* Al1 O4 V1 (P-1): r²SCAN Wulff-averaged surface energy 0.71 J m-2, fractional area of the dominant set of symmetry-equivalent faces on the Wulff polyhedron 31 %, equilibrium crystal shape (ECS) flatness 1.38, elongation of the Wulff shape 1.09, particle sphericity from the Wulff construction 0.85, formation energy at a particle size of 5 nm -2.784 eV per atom
* KPrPd6O8 (Pm-3): r²SCAN volume per atom 12.5 Å³ per atom
* Li2 Se2 Zn1 (Pmm2): r2SCAN+rVV10 formation energy -1.15 eV per atom
* Co1 Li2 N1 (C2/m): r²SCAN bulk modulus B0 60 GPa
* As2 O5 (P21/c): r2SCAN+rVV10 volume per atom 11.2 Å³ per atom; vs observed: As2 O5 (P212121): volume 12.07 Å³/atom (diffraction)
* Bi1 Pt3 Sb2 (Cmcm): PBEsol volume per atom 21.3 Å³ per atom
* Cd7 Cl12 F6 Pd1 (P312): HSE06+D3 net magnetization 0.00 μB per atom
* Ca3(PO4)2 (R-3): r²SCAN theoretical density 3.48 g cm⁻³, decomposition energy (negative if stable) 15 meV atom⁻¹, cohesive energy of the solid 5.87 eV per atom; vs observed: Ca3(PO4)2 (phase not stated): cohesive energy 7278 kJ/mol (298.15 K, enthalpy of atomisation at 298 K); Ca3(PO4)2 (β, R3c): density 3.14 g/cm³
* CuHg2BS4 (I-4): r²SCAN formation energy -0.31 eV per atom
* Mg2 O15 Sb4 Zn3 (P3c1): r²SCAN formation energy -1.79 eV per atom
* Pt2SnSb (P-6m2): r²SCAN bulk modulus B0 144 GPa
* Ca6 Hg1 Sn2 Te9 (P-31m): HSE06 calculated band gap with SOC 0.68 eV
* Ba2 Ni2 O10 Sc4 Si2 Sr3 (I4/mmm), face: (0 0 1): r²SCAN E_surf of the energetically most favourable (001) termination 1.04 J m-2, work function of the most stable (001) termination 1.80 eV
* O10 Sm2 Th2 U1 (R-3m), (01-15) surface plane: r²SCAN (remark: 4f levels left out) VBM depth below vacuum 6.10 eV
* Na2La2Ti2SiO10 (I4/mmm): r²SCAN calculated lowest direct bandgap 3.24 eV
* Mg1 Ni2 O3 (Fm-3m): r²SCAN elastic shear modulus 113 GPa, Young's modulus E 286 GPa
* As2 Cs6 Se1 Zn1 (R-3m): G0W0 from r2SCAN calculated Eg^G₀W₀ 2.00 eV
* Al2 K1 N1 O2 (Amm2): G0W0 from r2SCAN calculated Eg^G₀W₀ 6.30 eV
* anatase TiO2, element: Li: HSE06 average binding energy per Li atom in the voids 1.47 eV, average Li insertion potential vs. Li metal 1.47 V, volumetric swelling on lithium uptake 6.2 %, calculated band gap after filling with lithium 1.36 eV
* Al1 Au1 Hf1 (F-43m), (331) surface plane: r²SCAN (remark: may be polar) γ_surf 2.00 J m-2
* Cd1 Ge1 Li2 O4 (P21), hydrogen at an interstitial site (H_i): the study of a defect in DD-RSH-CAM (with r2SCAN's lattice and size correction) depth of the defect donor level below the conduction band edge (DD-RSH-CAM functional) 0.44 eV, defect acceptor level above the VBM (DD-RSH-CAM) 5.68 eV, DD-RSH-CAM energy separation between the deepest defect level and the nearer of the VBM and CBM 0.44 eV, DD-RSH-CAM defect formation energy of the +1 hydrogen interstitial at the valence band edge (relative to gaseous H2) -4.03 eV
* Pt3 W1 (Pmmn), (010) surface plane: r²SCAN γ_surf 2.06 J m-2
* Hg1 O14 Pb3 Ru4 (C2): r²SCAN formation energy -1.12 eV per atom
* ordered W0.5Mo0.5Te2 (Pmma): vdW-DF-cx theoretical density 8.84 g cm⁻³, decomposition energy (negative if stable) 10 meV atom⁻¹
* beta-Au2CuAl, (211) surface plane: PBEsol γ_surf 1.23 J m-2
* F1 H1 O9 Zn9 (Pnma): HSE06+D3 calculated bandgap energy 2.71 eV
* Ag2 O3 Si1 (C2/c): r²SCAN theoretical density 5.39 g cm⁻³, decomposition energy (negative if stable) 18 meV atom⁻¹, cohesive energy of the solid 4.71 eV per atom; vs observed: Ag2 O3 Si1 (orthorhombic, P212121): density 6070 kg/m³, or 6.07 g/cm³
* Cs1 Cu1 Se3 Zr1 (Cmcm), (010) surface plane: r²SCAN γ_surf 0.26 J m-2
* BiSc2SbO6 (R3): r²SCAN volume per atom 14.6 Å³ per atom
* Ir3Pd13Sb16 (P2/m): r²SCAN volume per atom 20.4 Å³ per atom
* In1 Mo3 O6 (P1): r²SCAN net magnetization 0.00 μB per atom
* ordered Ba0.5Sr0.5SnSe2 (P2), (001) surface plane: r2SCAN+rVV10 γ_surf 0.30 J m-2